First-principles data

| Formula | Symmetry | measured | Functional | Mean atomic volume [Å³/atom] |
|---|---|---|---|---|
| LaPdPt₄ | F-43m | - | r2SCAN meta-GGA | 18.2 |
| AuInSnSe₃ | Cmcm | - | r2SCAN+rVV10 | 25.1 |
| Cs2OsH7 | C2/c | - | r2SCAN meta-GGA | 17.4 |
| strontium metasilicate | Pna2₁ | SrSiO3 (C2/c): volume 14.92 Å³/atom (293 K, diffraction) | r2SCAN meta-GGA | 17.1 |
| K₂USe₃ | C2/m | - | r2SCAN+rVV10 | 30.6 |
| CuCoRhF₆ | Pc | - | r2SCAN+U | 12.0 |
| RuIrF6 | R-3 | - | r2SCAN meta-GGA | 12.2 |
| Sc₆Fe₂Pd | Immm | - | r2SCAN meta-GGA | 19.8 |